{"compound": "Nb2CuAl", "space_group": "No. 47", "method": "PBEsol", "average DOS within approximately ±0.4 eV of the Fermi level [states/eV per atom]": 0.648}
{"compound": "PbSiGe2", "space_group": "No. 160", "method": "PBE", "average DOS within approximately ±0.4 eV of the Fermi level [states/eV per atom]": 0.180}
{"compound": "GeSi5C5Sn", "space_group": "No. 156", "system": "neutral C vacancy (site 3 of 5), supercell size: 36 atoms", "method": "GFN1-xTB (tight binding)", "average DOS within approximately ±0.4 eV of the Fermi level [states/eV per atom]": 0.194}
{"compound": "ordered In0.25Al0.25Ga0.5", "space_group": "No. 47", "method": "PBEsol", "average DOS within approximately ±0.4 eV of the Fermi level [states/eV per atom]": 0.426}
{"compound": "NbWSe3Te", "space_group": "No. 156", "system": "P-for-Se substitution (site 2 of 3), sublattice concentration 1/12", "method": "optB88-vdW", "remark": "doubtful: the average over energy may be far from the value at the Fermi level itself, and can even change the other way", "average DOS within approximately ±0.4 eV of the Fermi level [states/eV per atom]": 0.462}
{"compound": "TiHf2NbSi4", "space_group": "No. 47", "method": "TPSS", "average DOS within approximately ±0.4 eV of the Fermi level [states/eV per atom]": 0.511}
{"compound": "MnB2", "space_group": "No. 191", "method": "PBEsol", "average DOS within approximately ±0.4 eV of the Fermi level [states/eV per atom]": 0.268, "maximum local spin moment [Bohr magnetons]": 2.169, "lab value": "ordered moment 2.6 μB (powder, for Mn, neutron diffraction)"}
{"compound": "HfTiBN", "space_group": "No. 160", "system": "Se-for-B substitution, 25% Se doping", "method": "PBEsol", "average DOS within approximately ±0.4 eV of the Fermi level [states/eV per atom]": 0.373}
{"compound": "Cu3Ni3Se5S", "space_group": "P3m1", "method": "PBE", "average DOS within approximately ±0.4 eV of the Fermi level [states/eV per atom]": 0.545}
{"compound": "Ca2TiNbO6", "space_group": "No. 123", "method": "PBEsol", "average DOS within approximately ±0.4 eV of the Fermi level [states/eV per atom]": 0.201}
{"compound": "Ta2Nb2SSe7", "space_group": "No. 8", "method": "PBEsol", "average DOS within approximately ±0.4 eV of the Fermi level [states/eV per atom]": 0.492}
{"compound": "ordered CaSn0.5Ge0.5", "space_group": "No. 38", "system": "In-for-Sn substitution, 12.5% In doping", "method": "PBEsol+D3", "average DOS within approximately ±0.4 eV of the Fermi level [states/eV per atom]": 0.431}
{"compound": "NbMoN2", "space_group": "No. 25", "system": "Hf-for-Nb substitution, sublattice concentration 1/8", "method": "PBE", "average DOS within approximately ±0.4 eV of the Fermi level [states/eV per atom]": 0.381}
{"compound": "AgAuCu2Al8", "space_group": "No. 21", "method": "PBE", "average DOS within approximately ±0.4 eV of the Fermi level [states/eV per atom]": 0.341}
{"compound": "ThReB4", "space_group": "Cmmm", "method": "r²SCAN", "average DOS within approximately ±0.4 eV of the Fermi level [states/eV per atom]": 0.230}
{"compound": "Ta2NbAl9", "space_group": "C2/m", "method": "WC", "average DOS within approximately ±0.4 eV of the Fermi level [states/eV per atom]": 0.162}